Simulation summary

When lanthanum orthotantalate (Cmc2_1, No. 36) (+0.5% equibiaxial strain in (001)) is calculated with DFT (PBE), the cell volume per atom is 14.0 A^3/atom. In experiments on unstrained LaTaO4 (Cmc21), the volume is 13.72 Å³/atom (diffraction).
When GaAlNSb (R3m, No. 160) is calculated with DFT-LDA, the density of states within about 0.2 eV of the Fermi energy is 0.329 states/eV per atom and the mean Fermi velocity ⟨v_F⟩ is 5.248 10⁵ m/s.
When FePO3 (R3m, No. 160) is calculated with PET-OMat-S (machine-learned potential), the compression modulus is 82 GPa.
When Y3AlO6 (R3, No. 146) (-3.6% strain along the [11-20] axis, no transverse cell relaxation) is calculated with HSE06@PBE, the calculated min. direct gap is 6.797 eV.